Ga2B2AsBi3 [C2] / DFT (r2SCAN) (remark: without LO-TO splitting) / maximum zone-center phonon frequency (no LO-TO splitting) 542 1/cm
PbCaF4 [P4/mmm, #123] / PET-MAD-S 1.6+D3(BJ) (machine-learned potential) (remark: without LO-TO splitting) / maximum zone-center phonon frequency (no LO-TO splitting) 363 1/cm
W3In [Pm-3n, #223] / DFT-PBEsol (remark: without LO-TO splitting) / maximum zone-center phonon frequency (no LO-TO splitting) 221 1/cm
AuZrPO5 [C2/c] / DFT-PBEsol (remark: without LO-TO splitting) / maximum zone-center phonon frequency (no LO-TO splitting) 1058 1/cm
FeTaF6 [Fm-3m, #225] / DFT-PBEsol (remark: without LO-TO splitting) / maximum zone-center phonon frequency (no LO-TO splitting) 581 1/cm
PtPdIn [C2/m, #12], +1.8% shear deformation between [010] and [001] / PET-OMAD-S (machine-learned potential) (remark: without LO-TO splitting) / maximum zone-center phonon frequency (no LO-TO splitting) 189 1/cm
ScAl5N6 [P3m1], +3% biaxial strain in the (0001) plane / DFT-PBEsol (remark: without LO-TO splitting) / maximum zone-center phonon frequency (no LO-TO splitting) 803 1/cm
stannite Cu2ZnSiTe4, (100)-plane biaxial strain: +2.4% / PET-OMat-S+D3(BJ) (machine-learned potential) (remark: without LO-TO splitting) / maximum zone-center phonon frequency (no LO-TO splitting) 346 1/cm
NaLuSe2 [R-3m, #166] / DFT-PBEsol (remark: without LO-TO splitting) / maximum zone-center phonon frequency (no LO-TO splitting) 186 1/cm
LiCa4P3N6 [Im-3m, #229] / SevenNet-0 (machine-learned potential) (remark: without LO-TO splitting) / maximum zone-center phonon frequency (no LO-TO splitting) 1156 1/cm
ordered SrSe0.25Te0.75 [Cmmm, #65], in the Ba4SeTe3 lattice / CAM-B3LYP (remark: without LO-TO splitting) / maximum zone-center phonon frequency (no LO-TO splitting) 134 1/cm
GaPSSe3 [P1, #1], in the GaAsSSe3 lattice / DFT-PBEsol (remark: without LO-TO splitting) / maximum zone-center phonon frequency (no LO-TO splitting) 492 1/cm
KHCl2 [R-3m, #166] / vdW-DF2 (remark: without LO-TO splitting) / maximum zone-center phonon frequency (no LO-TO splitting) 698 1/cm
RbTlO2 [R-3m, #166] / PET-OMAD-S (machine-learned potential) (remark: without LO-TO splitting) / maximum zone-center phonon frequency (no LO-TO splitting) 409 1/cm
YMn2Cu [R3m, #160] / DFT-PBEsol (remark: doubtful: the run may have ended in a false, metastable or unconverged electronic or spin state; without LO-TO splitting) / maximum zone-center phonon frequency (no LO-TO splitting) 334 1/cm
NbCu2 [I4/mmm, #139], in the NbNi2 lattice / DFT (r2SCAN) (remark: without LO-TO splitting) / maximum zone-center phonon frequency (no LO-TO splitting) 297 1/cm
Ti2NiAl3 [R-3m], on the lattice of Ti2PdAl3 / PET-OMat-S (machine-learned potential) (remark: without LO-TO splitting) / maximum zone-center phonon frequency (no LO-TO splitting) 485 1/cm
Zr2PdSb3 [P-4m2, #115], (001)-plane biaxial strain: -1.5% / PET-OMat-S (machine-learned potential) (remark: without LO-TO splitting) / maximum zone-center phonon frequency (no LO-TO splitting) 192 1/cm
In3GaS3Se3 [R3] / DFT-PBEsol (remark: without LO-TO splitting) / maximum zone-center phonon frequency (no LO-TO splitting) 283 1/cm
Ca3CdO4 [Pmmm, #47] / r²SCAN+D3(BJ)-ATM (remark: without LO-TO splitting) / maximum zone-center phonon frequency (no LO-TO splitting) 471 1/cm
MgPb2I6 [C2/m], -3% uniaxial strain along [010] / PET-MAD-S 1.6+D3(BJ) (machine-learned potential) (remark: without LO-TO splitting) / maximum zone-center phonon frequency (no LO-TO splitting) 215 1/cm
dimanganese nitride [P6_3/mmc, #194] / hybrid DFT (HSE06) (remark: without LO-TO splitting) / maximum zone-center phonon frequency (no LO-TO splitting) 637 1/cm
TiPtSi [P-62m, #189] / DFT-PBEsol (remark: without LO-TO splitting) / maximum zone-center phonon frequency (no LO-TO splitting) 411 1/cm
chalcopyrite copper gallium selenide [I-42d, #122], P = 0.5 GPa / DFT-PBEsol (remark: without LO-TO splitting) / maximum zone-center phonon frequency (no LO-TO splitting) 246 1/cm; vs experiment: CuGaSe2 (I-42d) at ambient pressure: highest zone-centre phonon = 257 cm⁻¹ (polarised infrared reflectivity)